Calculated properties

PBEsol run on (10-10)-oriented hexagonal Pt2Pd7 surface (space group #189), film thickness 6.6 Å finished: electron work function = 5.57 eV
MS1 run on orthorhombic PtTe2 (space group #62) finished: N(E) within ~0.4 eV of EF = 0.394 states/eV per atom
LDA run on orthorhombic CoSn4 (space group #68) finished: average volume per atom = 21.3 Å³/atom
MS-PBEl run on monoclinic La5Ir2Zn5 (space group #12) (remark: doubtful: it includes the strain energy of another functional's geometry) finished: formation energy per atom = -0.42 eV atom⁻¹
PET-OMat-S (machine-learned potential) run on orthorhombic Cu4ZnAl3 (space group #51), neutral Zn-on-Cu antisite (site 2 of 2), 32-atom cell, chemical potentials of the pure elements finished: formation energy E_f = 0.58 eV
r²SCAN run on Cr3As (space group Pm-3n), neutral H interstitial, 32-atom cell finished: largest atomic shift in the host crystal = 0.069 Å
PET-OMAD-S (machine-learned potential) run on layered hexagonal MgMoN2, Be-for-Mg substitution, 1/8 substitution finished: substitutional energy = 1.39 eV
HSE06 run on (010)-oriented monoclinic PtNi3 surface (space group #12), film thickness 7.8 Å (remark: doubtful: the cells may be in different spin or electronic states, so their differences needn't come from the stated change) finished: magnetization M = 0.79 Bohr magnetons per atom
r²SCAN run on orthorhombic Ti2TaMoCo8 (space group #25) (remark: doubtful) finished: N(E) within ~0.4 eV of EF = 1.032 states/eV per atom, spin polarization ratio near the Fermi energy = -20.54 %, highest spin moment of any atom = 1.631 μB
MS-PBEl run on B5PAs3Sb (space group R3m) (remark: doubtful: it includes the strain energy of another functional's geometry) finished: formation energy per atom = -0.01 eV atom⁻¹
vdW-DF-cx run on Te2As2S (space group R-3m) finished: mh* (harmonic average over directions) = 0.295 m0
PBEsol run on trigonal AlB2As2Sb (space group #156) finished: computed energy gap = 0.26 eV
r²SCAN run on Y4In2O (space group P21/m), P substituting for O, 1 in 4 finished: N(E) within ~0.4 eV of EF = 0.604 states/eV per atom
HSE06 run on (10-10)-oriented rhombohedral MgAu4CuAl2 surface (space group #166), film thickness 3.9 Å finished: electron work function = 4.19 eV
r²SCAN run on Mg3AuN (space group Pm-3m), O substituting for N, 1 in 8 (remark: doubtful) finished: substitutional energy = -3.24 eV
r²SCAN run on tetragonal W4Co8NiPt3 (space group #139) finished: formation energy per atom = 0.08 eV atom⁻¹
HISS run on A15 Nb3Sn (space group #223), Li-for-Nb substitution, 1/24 substitution (remark: doubtful: the cell isn't fully relaxed) finished: N(E) within ~0.4 eV of EF = 0.688 states/eV per atom
HISS run on BaCoO3 (space group Cmcm), (010) surface, 9.6 Å film finished: highest spin moment of any atom = 2.201 μB
HSE06 run on tetragonal HfNi6Sb (space group #123), neutral vacant Ni site (next to 8 Ni and 4 Sb), cell size N_atoms = 32 finished: N(E) within ~0.4 eV of EF = 0.343 states/eV per atom
HISS run on (110)-oriented orthorhombic CaZnIn4 surface (space group #63), film thickness 13.0 Å finished: electron work function = 3.69 eV
OFR2 run on tetragonal In10Sn4Bi (space group #87), Si-for-In substitution (8-fold site), 1/20 substitution finished: N(E) within ~0.4 eV of EF = 0.451 states/eV per atom
EV93 run on (101)-oriented tetragonal Y2Ti2O5S2 surface (space group #139), film thickness 7.4 Å finished: computed energy gap = 1.57 eV; vs experiment: bulk Y2Ti2O5S2 (Ruddlesden-Popper type layered perovskite, tetragonal, I4/mmm): band gap = 1.9 eV (powder, UV-vis diffuse reflectance spectroscopy)
r²SCAN+SOC run on (100)-oriented orthorhombic MgIrP surface (space group #62), film thickness 12.7 Å (remark: doubtful) finished: N(E) within ~0.2 eV of EF = 0.336 states/eV per atom
r²SCAN+rVV10 run on Y2ScIn3Se6 (space group C2/m), (010) surface, 18.0 Å film finished: electron affinity (EA) = 3.03 eV
r²SCAN run on tetragonal Pt6PdNi (space group #123) (remark: doubtful: the run may have ended in a false, metastable or unconverged electronic or spin state) finished: N(E) within ~0.4 eV of EF = 1.196 states/eV per atom, spin polarization ratio near the Fermi energy = -22.56 %, highest spin moment of any atom = 1.091 μB
N12-SX run on (11-20)-oriented hexagonal ScInAl surface (space group #187), film thickness 9.3 Å (remark: doubtful) finished: electron work function = 4.00 eV
HSE06 run on (110)-oriented monoclinic SrWGaO5 surface (space group #15), film thickness 10.3 Å finished: electron work function = 2.53 eV
MS0 run on orthorhombic W2PtPd3 (space group #25) finished: N(E) within ~0.2 eV of EF = 0.549 states/eV per atom
PBEsol run on (001)-oriented rock-salt CeSb surface, film thickness 15.7 Å (remark: doubtful) finished: computed energy gap = 0.00 eV; vs experiment: bulk CeSb (Fm-3m): band gap = 0 eV (a metal, no gap)
r²SCAN run on Pt, (111) slab, ca. 9 Å thick, outermost platinum exchanged for nickel finished: electron work function = 5.10 eV
PBEsol run on Ti4Ni2P3 (space group Amm2), Ta substituting for Ti (site 1 of 3), 1 in 16 finished: N(E) within ~0.4 eV of EF = 0.562 states/eV per atom
r²SCAN run on Sr2CoReO6 (space group P21/c), (010) surface, 11.0 Å film (remark: not the ground state; doubtful: the gap is so narrow that the bands may be crossed or inverted) finished: computed energy gap = 0.11 eV